First-principles data

ruthenium tetraoxide (RuO4) (C2/c, no. 15), (100) in-plane biaxial strain of +1.5%, no out-of-plane cell relaxation
functional: LDA
calculated VBM–CBM gap: 2.09 eV

InGaAlP3 (Cm, no. 8)
functional: PBE0@PBE
calculated VBM–CBM gap: 2.85 eV

La4AgHgCu2Sb8 (I-42m, no. 121), uniaxial [001] strain of -3%
functional: GGA-PBE
calculated VBM–CBM gap: 0.00 eV

rutile-type zirconium oxide
functional: GGA-PBEsol
calculated VBM–CBM gap: 3.59 eV
experimental value: ZrO2 (phase not stated): band gap 5.8 eV (indirect)

TiSiC2 (P3m1, no. 156), uniaxial [1-100] strain of +4.5%
functional: r²SCAN
calculated VBM–CBM gap: 1.21 eV

A15 Nb3Os, [001] axis strained by +2%, remaining dimensions unchanged
functional: GGA-PBE
calculated VBM–CBM gap: 0.00 eV
experimental value: unstrained Nb3Os (Pm-3n): band gap 0 eV (a metal, no gap)

ScAlN2 (P4/mmm)
functional: r²SCAN
calculated VBM–CBM gap: 1.07 eV

W2SSe3 (P3m1)
functional: vdW-DF-cx
calculated VBM–CBM gap: 0.85 eV

NaFeHf2O6 (Amm2)
functional: HSE06
remark: not the ground state
calculated VBM–CBM gap: 2.60 eV

Zn2Sn2GeO8 (C2/m, no. 12)
functional: PBE0@PBE
calculated VBM–CBM gap: 3.71 eV

HfZrSe4 (R-3m)
functional: HSEsol
calculated VBM–CBM gap: 0.00 eV

wurtzite gallium mononitride (P63mc, no. 186), +1% isotropic strain within the (0001) plane
functional: HSE06@PBE
calculated VBM–CBM gap: 2.80 eV
experimental value: unstrained GaN (wurtzite, P63mc): band gap 3.4 eV (at Γ)

In3GaSe3S (P3m1, no. 156)
functional: HSE06@PBE
calculated VBM–CBM gap: 1.06 eV

Zn4SSe2Te (Pmm2, no. 25), [100] axis strained by +2%, remaining dimensions unchanged
functional: HSE03
calculated VBM–CBM gap: 1.84 eV

B1 calcia, +3% isotropic strain within the (001) plane
functional: GW (G0W0 from PBEsol)
calculated VBM–CBM gap: 5.77 eV
experimental value: unstrained CaO (Fm-3m): band gap 6.9 eV (direct, from optical data)

YAg3B (Pm-3m)
functional: r²SCAN
calculated VBM–CBM gap: 0.00 eV

M'-type yttrium orthotantalate
functional: PBE0
calculated VBM–CBM gap: 6.44 eV
experimental value: optical gap 5.1 eV (at an unstated temperature, from absorption and luminescence, on a powder)

glaserite-type K3NaCr2O8, at a pressure of 3 GPa
functional: SCAN
calculated VBM–CBM gap: 3.15 eV

La2Pt3Pd3 (P-4m2)
functional: GGA-PBEsol
calculated VBM–CBM gap: 0.00 eV

VPtS4 (P-3m1, no. 164), cell parameters taken from SnPtS4
functional: GGA-PBEsol
calculated VBM–CBM gap: 0.00 eV

lead titanium oxide (PbTiO3) (Pm-3m, no. 221), cell parameters taken from PbSnO3
functional: GW (G0W0 from LDA)
calculated VBM–CBM gap: 2.63 eV

BaSrZrTiO6 (F-43m, no. 216), +1% isotropic strain within the (001) plane
functional: B3LYP
calculated VBM–CBM gap: 4.15 eV

HfGeSiS6 (P2)
functional: GGA-PBE
calculated VBM–CBM gap: 1.46 eV

ordered PbS0.5Se0.5 (P-4m2, no. 115)
functional: HSEsol
calculated VBM–CBM gap: 0.75 eV
experimental value: PbS0.5Se0.5 (alloy, Fm-3m): band gap 0.33 eV (300 K)